Simulation summary

[rSCAN] WSi2 [No. 191] (remark: doubtful: it includes the strain energy of another functional's geometry): ΔE relative to the MoSi2-type structure = 747.1 meV/atom
[MACE-MPA-0 (machine-learned potential)] Y2Al3BN6 [No. 156]: mean atomic volume = 12.4 A^3/atom
[r2SCAN] wurtzite GaP: frequency of the lowest Γ-point optical mode (negative values denote imaginary frequencies) = 87.10 cm^-1
[PBEsol] Cd2ZnS2Se [No. 44]: hole effective mass (harmonic mean over directions) = 0.248 m₀
[r²SCAN+rVV10] Li2Mg2NP [No. 160] (remark: doubtful: it includes the strain energy of another functional's geometry): heat of formation = -0.74 eV per atom
[PBE0@PBE] YIn2N3 [No. 15], biaxially strained by -4.5% in the (001) plane, cell otherwise fixed: theoretical direct gap Eg,dir = 3.232 eV
[PBEsol] Ge2N2O [No. 36], -2.4% (100) biaxial strain: lattice parameter a = 9.467 Å, lattice constant b = 5.656 Å, c lattice constant = 5.019 Å, D_calc = 4.678 g/cm^3, mean NN distance = 1.801 Å, shortest O–X distance (X in the first shell) = 1.781 Å; vs expt.: Ge2N2O (Cmc21): a = 9.312, b = 5.755, c = 5.105 Å (diffraction, on the paper's own axes)
[PBE] normal spinel Mg2TiO4 [No. 227] (remark: doubtful): hole effective mass (harmonic mean over directions) = 1.777 m₀
[PET-MAD-S 1.6 (machine-learned potential)] MgCd2HgSe4 [No. 38]: frequency of the lowest Γ-point optical mode (negative values denote imaginary frequencies) = 22.37 cm^-1
[PBE] Mn3SnN [No. 166], under 12 GPa: net spin moment = 0.00 μB per atom; vs expt.: Mn3SnN (perovskite, Pm-3m) at ambient pressure: saturation moment per atom 0.396 μB (ferromagnetic, per Mn atom)
[PBE+D3(BJ)] ordered GaP0.5As0.5 [No. 8]: mean atomic volume = 21.6 A^3/atom
[PBEsol] CoNi2Pd [No. 119]: D_calc = 10.18 g/cm^3, mean NN distance = 2.528 Å, lattice parameter a = 3.576 Å, c lattice constant = 7.213 Å, mean bond length between the Pd site and its 12 nearest neighbours = 2.536 Å
[PBEsol] TiMoRu2 [No. 123]: D_calc = 10.08 g/cm^3, mean NN distance = 2.618 Å, lattice parameter a = 2.954 Å, c lattice constant = 6.534 Å, mean bond length between the Mo site and its 14 nearest neighbours = 2.866 Å
[PBE] Zr2VWSe8, 2D form, under an in-plane biaxial strain of +2.4% (remark: not the ground state): theoretical bandgap = 0.00 eV
[GFN1-xTB (tight binding)] WMoSSe3 [No. 31], -0.5% (010) biaxial strain: hole effective mass (harmonic mean over directions) = 1.205 m₀
[PBE0@PBE] BaSrHf2O6 [No. 123], -1.6% (110) biaxial strain: theoretical bandgap = 6.18 eV